## HfSnO4 (Cmmm)
r²SCAN results
volume: 12.3 Å³/atom

## In₅AlP₄Sb₂ (#8), ε_[010] = +0.5%, uniaxial
PBEsol results
energy relative to the unstrained cell: 0.161 meV/atom
uniaxial stress, positive in tension: 0.387 GPa

## CsRbAuBr₄ (#47)
r²SCAN results
formation energy: -1.36 eV/atom

## CsYbBr₃ (#221)
HSE06 results
longitudinal speed of sound in a polycrystal: 2.856 km/s
transverse speed of sound in a polycrystal: 1.623 km/s
elastic Debye temperature: 161.3 K

## Ru₂CoSi (#216), keeping the Fe₂CoSi lattice
PBEsol results
largest spin moment on one atom: 1.057 μB

## PtO₂ (platinum(IV) oxide) (#205)
r²SCAN results
lattice constant a: 4.933 Å
density: 12.57 g/cm³
mean distance to the nearest neighbour: 2.016 Å
shortest distance from O to its first shell of neighbours: 2.016 Å
longest distance from O to its first shell of neighbours: 2.016 Å
experiment: PtO2 (P-3m1): density = 10.2 g/cm³

## LiGaSe₂ (LGSe) (#49)
PET-OMat-S (machine-learned potential) results
remark: doubtful: it includes the strain energy of another functional's geometry
energy relative to the Ibam order: 7.814 meV/atom

## Y₂ScInN₄ (#25)
r²SCAN results
energy relative to the Pmmm order: -20.20 meV/atom

## Ga₂TeS (#156), P3m1-ordered, unlike-pair fraction 33%
r2SCAN+D3(BJ) results
energy relative to the P63mc order: 0.701 meV/atom

## CoGe₂ (cobalt digermanide) (#136), ε_biax = +2% in the (001) plane
LDA results
density of states within about 0.2 eV of the Fermi level: 0.560 states/eV per atom

## MgTl2CdF6 (P4/mmm), at 6 GPa
r²SCAN results
volume: 14.4 Å³/atom

## CaAgTeCl (#166)
rMS-RPBEl results
mean electron effective mass: 0.30 m_e

## HfPtS2Se2 (Cm)
optB88-vdW results
remark: without LO-TO splitting
highest zone-center phonon frequency: 351 cm-1

## Ni₃Sn (#225), P = 4 GPa
r²SCAN results
volume: 12.4 Å³/atom
experiment: Ni3Sn (Fm-3m) at ambient pressure: volume = 13.37 Å³/atom (diffraction)

## LiAg3 (Pm-3m), on the lattice of PtAg3
vdW-DF-cx results
bulk modulus: 81 GPa

## C₈H₁₀ (#61), ε_biax = -1.5% in the (100) plane
PET-OMat-S+D3(BJ) (machine-learned potential) results
volume: 9.3 Å³/atom
experiment: unstrained C8H10 (Pbca): volume = 9.77 Å³/atom (150 K, diffraction)

## BaNb₂O₆ (barium metaniobate) (#51), +1.6% biaxial strain in (010), no Poisson relaxation
LDA results
calculated smallest direct gap: 2.372 eV
experiment: unstrained BaNb2O6 (C2221): band gap = 3.77 eV (powder, diffuse reflectance)

## ZnHg₂SSe₂ (#156), P = 6 GPa
MS-B86bl results
density of states within about 0.2 eV of the Fermi level: 0.398 states/eV per atom

## Ti₄InPbN₂ (#187), ε_biax = -1.2% in the (0001) plane
r²SCAN results
strain normal to the (0001) plane: 0.881 %

## Cd2HfTiO6 (R3), +1.5% uniaxial strain along [0001]
r²SCAN results
energy relative to the unstrained cell: 1.227 meV/atom
uniaxial stress, positive in tension: 2.339 GPa

## C₁₈H₁₀Cl₂O₂S₂ (#2), P = 4.5 GPa
HSE06+D3(BJ) results
remark: doubtful
mean electron effective mass: 3.85 m_e

## rock-salt barium sulphide
MACE-MPA-0 (machine-learned potential) results
shear modulus (Hill average): 25.58 GPa
Young's modulus (Hill average): 64.32 GPa
elastic constant C11: 89.91 GPa
elastic constant C12: 21.35 GPa
elastic constant C44: 20.99 GPa
Poisson's ratio (Hill average): 0.258

## Hf4Ni4BiSb3 (P21/m)
SCAN+rVV10 results
remark: doubtful: it includes the strain energy of another functional's geometry
energy relative to the Fmm2 order: -0.108 meV/atom

## KNaNb₂S₆ (#8)
r²SCAN results
formation energy: -1.20 eV/atom